DFT results

* RuPtO4 [Cmmm]: DFT-HSE06 computed VBM–CBM gap 0.0 eV
* CuO2F6 [P-1], at 1 gigapascals: r2SCAN+D3(BJ) magnetic moment 0.1 μB per atom
* Co2SrGe2 [Fmmm]: HSEsol volume per atom 17 Å³ per atom
* Sr2GeSe4 [Ama2], biaxially strained by -0.75% in the (001) plane: DFT-r2SCAN lowest ω_opt(Γ) (< 0 if imaginary) 37.25 cm^-1, mean electronic dielectric constant ε_∞ 5.454, direction-averaged n(0) 2.335
* C2Si3 [Imm2]: HISS computed VBM–CBM gap 0.0 eV
* Ti2Ag3 [C2/m]: SevenNet-l3i5 (machine-learned potential) incompressibility 115 GPa
* GaTi2LaC [P4/mmm]: SCAN+rVV10 spin polarisation of the electronic states near the Fermi level 27.40 %, largest local magnetic moment (spin contribution) 0.583 μB
* C54 TiSi2, +2.4% [001] uniaxial strain: DFT-PBEsol volume per atom 14 Å³ per atom [expt.: unstrained TiSi2 (Fddd): volume = 14.14 Å³/atom (diffraction)]
* In2ScAsS3 [Cm]: DFT-r2SCAN formation energy -1.0 eV/atom
* Mo2CrV2 [I4mm]: r2SCAN+rVV10 volume per atom 14 Å³ per atom
* CsPbCl3 [Pm-3m], on the lattice of CsYbCl3: DFT-r2SCAN computed VBM–CBM gap 1.7 eV
* Mg4Rb2KCsP4 [I4mm], biaxially strained by -1% in the (100) plane: GW (G0W0 from r2SCAN) computed minimum direct band gap 2.824 eV
* CaAg2Se2 [P-3m1]: PET-OMAD-S (machine-learned potential) (remark: without LO-TO splitting) highest Γ-point phonon frequency 187 cm^-1
* zinc-blende InP [F-43m], +2.4% uniaxial strain along [110]: Vashishta (force field) volume per atom 25 Å³ per atom [expt.: unstrained InP (F-43m): volume = 25.41 Å³/atom (diffraction)]
* zinc-blende CaO: MACE-MPA-0+D3(BJ) (machine-learned potential) volume per atom 18 Å³ per atom [expt.: CaO (Fm-3m): volume = 13.94 Å³/atom (298 K, diffraction)]
* Si4C3Ge [Pmm2], biaxially strained by +2% in the (001) plane: MS-B86bl (remark: doubtful) energy relative to the unstrained structure 9.217 meV/atom